DFT results

When InGa₃As₄ in Cm is calculated with DFT (PBEsol), the unit cell dimension a is 7.059 Å, the lattice parameter b is 4.075 Å and the unit cell dimension c is 26.84 Å.
In the lab, PdSe2 (Pbca) shows a volume of 21.20 Å³/atom (diffraction). When pyrite-type PdSe₂ is calculated with DFT (r2SCAN), the average volume per atom is 20.2 Å^3/atom.
When an atomically thin sheet of 3R-MoS₂ (1-layer) is calculated with PET-OMAD-S+D3(BJ) (machine-learned potential), the ΔEf is -0.94 eV per atom.
We ran MACE-MPA-0 (machine-learned potential) on SnGeBi₂Sb₂Te₈ in C2/m (remark: doubtful: it includes the strain energy of another functional's geometry) and found that its mixing energy relative to SnBiSbTe₄ and GeBiSbTe₄ in the C2/m structure is -0.521 meV/atom.
When half-Heusler YAuSn (1 1 0) (film thickness 4.7 Å) is calculated with DFT (PBEsol), the theoretical smallest direct gap is 0.393 eV.
Experimentally, YCl3 (C2/m) has a volume of 31.05 Å³/atom (diffraction). We ran r2SCAN+D3(BJ) on YCl₃ in C2/m and found that its average volume per atom is 29.9 Å^3/atom.
We ran GFN1-xTB (tight binding) on P substituting for S (site 1 of 4) in NbWS2Se2 in Pm (25% P) (remark: doubtful: the cells may differ in a second way, such as a distortion that only some of them made, so their differences needn't come from the stated change) and found that its DOS near EF (about ±0.4 eV) is 0.676 states/eV per atom.
We ran RPBE on Cd₃ZnSe₄ in P4̄3m (remark: doubtful: it includes the strain energy of another functional's geometry) and found that its ΔEf is -0.63 eV per atom.
When LiSbO₂ in P4mm is calculated with rVV10, the direction-averaged hole mass mh (harmonic mean) is 0.971 m_0.
We ran DFT (PBEsol) on the (0 1 0) facet of modderite (CoAs) (film thickness 3.4 Å) and found that its DOS near EF (about ±0.4 eV) is 0.698 states/eV per atom.
When Ga substituting for Si in LaCu2Si2 in I4/mmm (1 in 10) is calculated with revPBE+D3(BJ), the DOS near EF (about ±0.4 eV) is 0.293 states/eV per atom.
We ran DFT (r2SCAN) on a neutral missing aluminum atom (site 2 of 2) in Al₂Se₃ in Cc (30-atom cell, Se-rich growth conditions) and found that its energy of formation is 1.85 eV.
In experiments on NaCl (Fm-3m), the bulk modulus is 24.9 GPa (single crystal, adiabatic, ultrasonic). When NaCl is calculated with PET-OMat-S (machine-learned potential), the incompressibility is 24 GPa.
When a neutral silicon-on-chromium antisite in A15 Cr₃Si (calculated in a cell of 32 atoms) is calculated with DFT (PBEsol), the DOS near EF (about ±0.4 eV) is 0.693 states/eV per atom.
When a sheet of 2H-MoTe2 in P63/mmc (2 layers) is calculated with vdW-DF-cx (remark: doubtful), the direction-averaged hole mass mh (harmonic mean) is 4.393 m_0.
When SnGeSi₄O₁₂ in C2 is calculated with rigid-ion Morse (force field), the average volume per atom is 14.3 Å^3/atom.